Q: What does r2SCAN meta-GGA give for Zr₂S (Cmcm)?
A: The volume is 20.4 Å³/atom.

Task: estimate the DFT (PBEsol) result for Zn2CdHg4STe6 (Cm).
Answer: volume 30.8 Å³/atom

Task: estimate the HSE06 hybrid DFT result for CaRbCl₃ (P4/mbm).
Answer: volume 30.8 Å³/atom

Q: What does SevenNet-l3i5 (machine-learned potential) give for InPbCsBrCl₅ (P1)?
A: The volume is 39.5 Å³/atom.

Q: What does Stillinger-Weber (force field) give for Hg3Zn3S4Te2 (Cm)?
A: The volume is 25.2 Å³/atom.

Task: estimate the DFT (PBEsol) result for WCr5 (P-1).
Answer: volume 12.0 Å³/atom

Task: estimate the DFT (PBEsol) result for Mn₅MgSe₆ (P-62m).
Answer: volume 23.0 Å³/atom

Task: estimate the r2SCAN meta-GGA result for In₅N₃P₂ (R3m).
Answer: volume 19.3 Å³/atom

Q: What does r²SCAN+D3(BJ) give for La₂SbBr₂ (P-3m1)?
A: The volume is 34.7 Å³/atom.

Q: What does r2SCAN meta-GGA give for MnCaAsH (P4/nmm) (remark: doubtful)?
A: The volume is 17.2 Å³/atom.

Task: estimate the DFT (PBEsol) result for NiCo₂V (R-3m).
Answer: volume 10.6 Å³/atom

Q: What does PET-MAD-S 1.6 (machine-learned potential) give for LuYCl₅F (I4mm)?
A: The volume is 32.4 Å³/atom.

Q: What does PET-OMAD-S (machine-learned potential) give for AlIn₂PAs₂ (Pm)?
A: The volume is 25.4 Å³/atom.

Task: estimate the HSE06 hybrid DFT result for Zn₂OSe (I-42d).
Answer: volume 16.7 Å³/atom

Task: estimate the HSE06 hybrid DFT result for Cr₂RhRuP₄ (Pm) (remark: not the ground state; doubtful: the cell isn't fully relaxed).
Answer: volume 13.5 Å³/atom

Q: What does DFT (PBEsol) give for HfLaAs₂ (R-3m)?
A: The volume is 23.2 Å³/atom.

Q: What does DFT (PBEsol) give for Ag₅CuSc₄ (Cmmm)?
A: The volume is 18.1 Å³/atom.

Task: estimate the PET-OMat-S (machine-learned potential) result for AcLi₃AsP (C2/m).
Answer: volume 19.8 Å³/atom

Q: What does MACE-MPA-0 (machine-learned potential) give for SnTiZr (P-62m)?
A: The volume is 20.8 Å³/atom.

Q: What does MACE-MPA-0+D3(BJ) (machine-learned potential) give for M'-TaDyO₄ (remark: not the ground state)?
A: The volume is 12.3 Å³/atom.
Experiment gives it a volume of 12.36 Å³/atom (diffraction).

Task: estimate the PET-OMat-S (machine-learned potential) result for Zn₂AuInNi₄ (Cmmm).
Answer: volume 13.5 Å³/atom

Q: What does DFT (PBEsol) give for NbTaZnN₄ (Imma)?
A: The volume is 11.7 Å³/atom.

Q: What does DFT (PBEsol) give for CaLi4As2 (C2/m)?
A: The volume is 17.8 Å³/atom.

Task: estimate the MACE-MPA-0 (machine-learned potential) result for In4Sc2Ag5Pd (I4mm) (remark: doubtful: it relaxed to a cell whose proportions differ from the given one's by over 8%).
Answer: volume 20.2 Å³/atom

Task: estimate the DFT-LDA result for MgCaP (I4/mmm).
Answer: volume 20.0 Å³/atom

Q: What does r2SCAN meta-GGA give for Ga₂Al₄Pd₃Ru₃ (C2/m)?
A: The volume is 13.7 Å³/atom.

Task: estimate the HSE06+D3 result for Li₂H₆SO₃ (Amm2).
Answer: volume 8.9 Å³/atom

Q: What does r2SCAN meta-GGA give for ZrS (P4/nmm)?
A: The volume is 18.0 Å³/atom.
Experiment gives it a volume of 19.88 Å³/atom (diffraction).

Q: What does r2SCAN meta-GGA give for ordered MgAs₁.₇₅P₀.₂₅ (P1)?
A: The volume is 26.4 Å³/atom.

Q: What does DFT (PBEsol) give for RbO₃ (P2₁/c)?
A: The volume is 17.3 Å³/atom.

Q: What does DFT (PBEsol) give for Au₂KCs₃P₂ (Pm)?
A: The volume is 32.1 Å³/atom.

Q: What does DFT (PBEsol) give for AgCd₃Pt (Cm)?
A: The volume is 17.8 Å³/atom.